| crystal | symmetry | case | experiment | functional | remark | result |
|---|---|---|---|---|---|---|
| (100)-oriented tetragonal Al₂AuZr₂ surface | P4/mbm | film thickness 19.7 Å | - | r²SCAN | - | γ_surf 1.90 J m⁻² |
| tetragonal Ba₁₀Bi₄O₃ | I4/mmm | Bi-site Pb (Pb(Bi)) (9-fold site), 1-in-8 replacement | - | optB88-vdW | - | density of states within about 0.4 eV of the Fermi energy 0.410 states/eV per atom |
| monoclinic CN₃Zr₆ | C2 | - | - | PBEsol | - | E_form -1.42 eV per atom |
| orthorhombic Cl₂Hg₅O₄ | Ibam | O-site N (N(O)), 1-in-16 replacement | - | r²SCAN | - | total magnetic moment per cell 1 μ_B; largest atomic spin magnetic moment 0.752 μ_B |
| triclinic CuWO4 | P-1 | - | ordered moment 0.67 μB (triclinic cuproscheelite, for Cu) | PBE0-1/3 | not the ground state | computed HOMO-LUMO gap 4.856 eV; largest atomic spin magnetic moment 0.821 μ_B |
| (112̄0)-oriented trigonal Ni₂RhTe₆ surface | P3̄1m | film thickness 10.1 Å | - | optPBE-vdW | - | density of states within about 0.2 eV of the Fermi energy 0.626 states/eV per atom |
| tetragonal AlBa₂Ge₄Mg₃ | P4̄m2 | Ge-site As (As(Ge)) (site 1 of 3), with 5% arsenic | - | PBEsol | doubtful: the cells may differ in a second way, such as a distortion that only some of them made, so their differences needn't come from the stated change | density of states within about 0.4 eV of the Fermi energy 0.223 states/eV per atom |
| orthorhombic Ca₂PdPt₃Si₄ | C222 | neutral Si interstitial (Siᵢ), 30-atom cell, chemical potentials of the pure elements | - | SG4 | doubtful: it includes the strain energy of another functional's geometry | ΔEf 1.71 eV |
| tetragonal GaLa₂NY | P4/mmm | neutral missing N atom (V(N)), 30-atom cell, chemical potentials of the pure elements | - | r²SCAN | - | ΔEf 4.41 eV |
| Mg5ZnO6 | R32 | P substituting for O (site 1 of 3), 1 in 24 | - | LDA | - | computed maximum bandgap in the neighbourhood of the Fermi energy 1.295 eV; computed HOMO-LUMO gap 0.179 eV |
| monoclinic ordered Hf₀.₅Zr₀.₅SSe | Cm | free-standing 2D crystal, 2 layers thick | - | r2SCAN+D3(BJ) | doubtful | electron affinity χ 5.10 eV |
| rhombohedral In₂MnO₆Sn | R3̄ | neutral Sn on the In site (Sn(In)), 30-atom supercell | - | HISS | not the ground state | total magnetic moment per cell 15 μ_B; largest atomic spin magnetic moment 4.479 μ_B |
| orthorhombic ordered Zr₀.₅Ti₀.₅TaN₂ | Pmm2 | Ti-site Hf (Hf(Ti)), 1-in-4 replacement | - | r²SCAN | - | density of states within about 0.4 eV of the Fermi energy 0.344 states/eV per atom |
| Mg2Ga2Al3 | C2/m | - | - | PBEsol | - | density of states within about 0.4 eV of the Fermi energy 0.308 states/eV per atom |
| YNiBi | I-4m2 | neutral Ni-on-Bi antisite, under +2% of biaxial strain in the (001) plane, 24-atom cell | - | PBEsol | - | average outward relaxation of the first-neighbor shell around the defect 0.000 Å; maximum displacement of a host atom from its unrelaxed position 0.118 Å |
| rhombohedral Br₆Cu₂Mo | R3̄ | free-standing 2D crystal, 1-layer slab | - | TM | doubtful: it includes the strain energy of another functional's geometry | E_form -0.49 eV per atom |
| (110)-oriented monoclinic AuCa₂Pt surface | P2₁/m | film thickness 10.2 Å | - | SCAN+rVV10 | - | density of states within about 0.2 eV of the Fermi energy 0.361 states/eV per atom |
| cubic Pt₇Sb | Fm3̄m | neutral missing Pt atom (V(Pt)) (next to 10 Pt and 2 Sb), 32-atom supercell | - | r²SCAN | - | average outward relaxation of the first-neighbor shell around the defect -0.071 Å; maximum displacement of a host atom from its unrelaxed position 0.166 Å |
| monoclinic MnNi₂RhSe₈ | C2/m | - | - | rVV10 | not the ground state | average volume per atom 20.0 A^3/atom |
| In4Ga3AlAs8 | Pm | neutral In-on-Ga antisite (site 1 of 3), 32-atom cell | - | r²SCAN | - | computed maximum bandgap in the neighbourhood of the Fermi energy 0.519 eV; computed HOMO-LUMO gap 0.519 eV |
| chalcopyrite zinc silicon nitride | - | Zn-site In (In(Zn)), 1-in-8 replacement | - | r²SCAN | - | ΔE_sub 3.17 eV |
| pyrochlore indium disilicate | - | In-site Hg (Hg(In)), 1-in-8 replacement | - | PBEsol | - | ΔE_sub 4.58 eV |
| monoclinic Ir₂Rh₃ | P2₁/m | - | - | PET-OMAD-S (machine-learned potential) | without LO-TO splitting | highest-frequency Γ mode without LO–TO splitting 225 1/cm |
| tetragonal As₂BaMg₂ | I4/mmm | neutral Li interstitial (Liᵢ), 45-atom supercell | - | r²SCAN | - | maximum displacement of a host atom from its unrelaxed position 0.601 Å |
| monoclinic CuF₅Zn | C2/c | neutral missing F atom (V(F)) (site 1 of 3), 28-atom supercell | - | PBEsol | not the ground state; doubtful: the moment doesn't fit the electron count, so bands are partly filled on this k-mesh | density of states within about 0.4 eV of the Fermi energy 0.240 states/eV per atom; spin polarization near the Fermi level -9.82 %; total magnetic moment per cell 4.478 μ_B; largest atomic spin magnetic moment 1.032 μ_B |
| orthorhombic AuGeRhS₄ | Imma | - | - | evGW0@r2SCAN | - | computed energy band gap 1.33 eV |
| rhombohedral Cl₆Cu₂Sn | R3 | Cl-site O (O(Cl)) (site 2 of 2), 1-in-24 replacement | - | rVV10 | - | total magnetic moment per cell 0.997 μ_B; largest atomic spin magnetic moment 0.373 μ_B |
| CoCu8 | I4/mmm | - | - | HSE12s | - | density of states within about 0.2 eV of the Fermi energy 0.228 states/eV per atom; spin polarization near the Fermi level -4.15 %; largest atomic spin magnetic moment 2.018 μ_B |
| Ta2NbWC3 | R3m | - | - | PET-MAD-S 1.6 (machine-learned potential) | without LO-TO splitting | highest-frequency Γ mode without LO–TO splitting 691 1/cm |
| (100)-oriented tetragonal CaScSe₂ surface | P4/nmm | film thickness 9.9 Å | - | vdW-DF-cx | doubtful: it includes the strain energy of another functional's geometry | γ_surf 1.03 J m⁻² |
| trigonal ordered AlTe₀.₅Se₀.₅ | P3m1 | Al-site Zn (Zn(Al)) (site 2 of 4), 1-in-16 replacement | - | DD-PBE0 | doubtful | total magnetic moment per cell 0.500 μ_B; largest atomic spin magnetic moment 0.041 μ_B |
| melilite-type barium magnesium disilicate | - | - | - | vdW-DF-C09 | doubtful: it includes the strain energy of another functional's geometry | E_form -3.16 eV per atom |